First-principles data

orthorhombic Ga2Se3 / the Wannier-Mott model (on r2SCAN's masses and permittivity) / radius of the exciton by the Wannier-Mott model: 27.2 Å / binding energy of the exciton by the Wannier-Mott model: 0.039 eV
Pb2PdMo2Se4 in P-3m1 / r2SCAN+rVV10 / magnetic moment: 0.00 μB/atom
ThCoP in Pnma / r²SCAN / spin polarisation of the current, negative for the minority spin: 0.0 % / lowest plasma frequency of any direction: 1.74 eV / highest plasma frequency of any direction: 3.54 eV / resistivity times mean free path: 24.0 10⁻¹⁶ Ω m² / resistivity times mean free path, along the best axis: 15.7 10⁻¹⁶ Ω m² / resistivity times mean free path, along the worst axis: 39.3 10⁻¹⁶ Ω m²
K2Sr2Pt in R-3m / r2SCAN+rVV10 / width of the clear window above the lowest plasmon: 0.00 eV / width of the hyperbolic range of photon energy: 0.00 eV / chroma C*: 26 / lightness L*: 75 / redness a*: 0.00 / yellowness b*: 26
MgGeO3 in Pna21 / r2SCAN, of the electrons alone, at long wavelengths / refractive index: 1.930 / birefringence: 0.014 [experiment: MgGeO3 (phase not stated): refractive index 1.741 (at 589 nm, least principal value)]
double perovskite Ba2CoMoO6 / a learned potential, Reuss's bound at 300 K, on a structure that the potential relaxed and DFT didn't / Reuss bulk modulus at 300 K by a learned potential: 139.9 GPa
MnOsAs in P-62m / r²SCAN / density: 11.83 g/cm³ / energy above competing phases: 207 meV/atom / cohesive energy: 4.83 eV/atom / states at Fermi level: 0.29 per eV per atom
SrRh2B2 in I4/mmm / GGA-PBEsol / resistivity at 300 K: 22.7 μΩ cm
Li2AuGe in F-43m / GGA-PBEsol / ratio of the highest to the lowest resistivity by direction: 1.00 / phonon-limited resistivity at 300 K along the best direction: 11.98 μΩ cm / resistivity at 300 K of a square wire 8 nm wide: 23.8 μΩ cm / Drude lifetime of the electrons at 300 K: 8.9 fs / plasma energy in PBEsol: 6.79 eV / phonon-limited resistivity at 77 K by Ziman's formula: 2.19 μΩ cm
SrAg2I4 in I422 / HSE / computed least direct gap: 3.50 eV
K2Ga6Ge in P6/m, wavelength: 633, thickness: 10 / GGA-PBE / least plasma energy over polarisations: 1.10 eV / reflectance at 633 nm: 71 % / plasmonic quality −ε1/ε2 at 633 nm: 6.19 / lightness L*: 88 / redness a*: 1 / yellowness b*: -3
PdAg2Au in P4/mmm / GGA-PBE / volume: 17.1 Å³/atom
pyrochlore In2Ge2O7 / r²SCAN / density-of-states mass of the electrons: 0.23 mₑ / electron mass in the lightest direction: 0.23 mₑ / electron mass in the heaviest direction: 0.23 mₑ / electrons' distance to the next band at their edge: 3.38 eV / density-of-states mass of the holes: 13.70 mₑ / hole mass in the lightest direction: 4.04 mₑ
BaGaSiH in P3m1 / HSE / volume: 20.7 Å³/atom [experiment: volume 21.11 Å³/atom (diffraction)]
CsInSiS4 in I222 / r²SCAN / formation energy: -1.04 eV/atom
C14 VBe2 in P63/mmc / r²SCAN / width of the hyperbolic range of photon energy: 0.00 eV / chroma C*: 3 / lightness L*: 81 / redness a*: -2 / yellowness b*: 2 / least plasma energy over polarisations: 2.81 eV
Sr2LuNbO6 in P2_1/c / HSE / computed band gap: 4.88 eV
Th2O2NCl in Pmmn / r2SCAN+rVV10 / volume: 16.9 Å³/atom
Rb2HgO2 in I4/mmm / HSE / formation energy: -1.00 eV/atom
Rb2AsCl5 in I4mm / r2SCAN+rVV10 / formation energy: -1.62 eV/atom
Tl4CaBr6 in C2/m / r2SCAN, of the electrons alone / birefringence: 0.063 / refractive index: 1.986
ThIrGe in Pnma / r²SCAN / magnetic moment: 0.00 μB/atom
IrSbS in Pca21, element: Sb / r2SCAN, harmonic / root-mean-square displacement of Sb along one axis at 298 K by r2SCAN: 0.056 Å
ZrNiPt2 in P4/mmm / phonons alone in r2SCAN, at 300 K / mean free path of electrons at 300 K in r2SCAN: 67.4 nm
LuCuS2 in P3m1 / r²SCAN / density: 6.48 g/cm³ / energy above competing phases: -19 meV/atom / cohesive energy: 5.09 eV/atom
NaTl4ScO4 in I-4 / r²SCAN / density: 7.45 g/cm³ / energy above competing phases: 186 meV/atom / cohesive energy: 3.94 eV/atom
ordered MnSe0.5S0.5 in P6_3/mmc / r²SCAN / density-of-states mass of the electrons: 1.74 mₑ / electron mass in the lightest direction: 0.79 mₑ / electron mass in the heaviest direction: 0.90 mₑ / electrons' distance to the next band at their edge: 0.32 eV / density-of-states mass of the holes: 0.86 mₑ / hole mass in the lightest direction: 0.51 mₑ
Sr3Al2N4 in Pnna / r²SCAN / computed Kane energy of the transition across the least direct gap: 0.00 eV
K2LiVO4 in I-4 / GW (G₀W₀@r2SCAN) / computed band gap: 6.87 eV
Ac4O5Te in P-3m1 / a calculation of effective masses (r2SCAN on HSE06's structure, without spin-orbit coupling) / mean hole mass in r2SCAN: 0.98 mₑ / density-of-states mass of the electrons: 0.49 mₑ / electron mass in the lightest direction: 0.45 mₑ / electron mass in the heaviest direction: 0.72 mₑ / electrons' distance to the next band at their edge: 1.49 eV / density-of-states mass of the holes: 2.41 mₑ
Mg2Al3Ge4 in P-3m1 / r²SCAN / magnetic moment: 0.00 μB/atom
CsLi2Cl3 in Imm2 / HSE / computed least direct gap: 6.73 eV